Computed values

At the DFT-PBEsol level, SnSi3C4 (P-43m) (-3.6% uniaxial strain along [111], other dimensions held) (remark: without LO-TO splitting) shows a top zone-centre optical mode of 818 cm-1.
At the MACE-MPA-0 (machine-learned potential) level, TiMoN2 (P-3m1) (remark: without LO-TO splitting) shows a top zone-centre optical mode of 563 cm-1.
According to PET-OMat-S (machine-learned potential), PdNi3Si4 (Pm) (remark: without LO-TO splitting) has a top zone-centre optical mode of 404 cm-1.
According to SevenNet-0 (machine-learned potential), Nb4BCS2 (P-3m1) (remark: without LO-TO splitting) has a top zone-centre optical mode of 468 cm-1.
As measured, unstrained NaYbSe2 (R-3m) has a highest zone-centre phonon of 172.8 cm⁻¹ (single crystal, 3.3 K, Raman). According to DFT-PBE, NaYbSe2 (R-3m) (-3% uniaxial strain along [1-100]) (remark: without LO-TO splitting) has a top zone-centre optical mode of 187 cm-1.
At the DFT-PBEsol level, BiVSe4 (Cmcm) (remark: without LO-TO splitting) shows a top zone-centre optical mode of 374 cm-1.
According to MACE-MPA-0 (machine-learned potential), Pb2TiSnO6 (P4mm) (remark: without LO-TO splitting) has a top zone-centre optical mode of 740 cm-1.
At the PET-MAD-S 1.6 (machine-learned potential) level, CaMg2Pb (P4/mmm) (remark: without LO-TO splitting) shows a top zone-centre optical mode of 195 cm-1.
At the MACE-MPA-0 (machine-learned potential) level, Ti4PtNi3Si4 (Pm) (remark: without LO-TO splitting) shows a top zone-centre optical mode of 378 cm-1.
At the MACE-MPA-0 (machine-learned potential) level, HfVP2 (Imm2) (remark: without LO-TO splitting) shows a top zone-centre optical mode of 347 cm-1.
At the MACE-MPA-0 (machine-learned potential) level, Ca2RuNbO6 (I4/m) (remark: without LO-TO splitting) shows a top zone-centre optical mode of 740 cm-1.
According to MACE-MPA-0 (machine-learned potential), Co7Rh (Amm2) (remark: without LO-TO splitting) has a top zone-centre optical mode of 248 cm-1.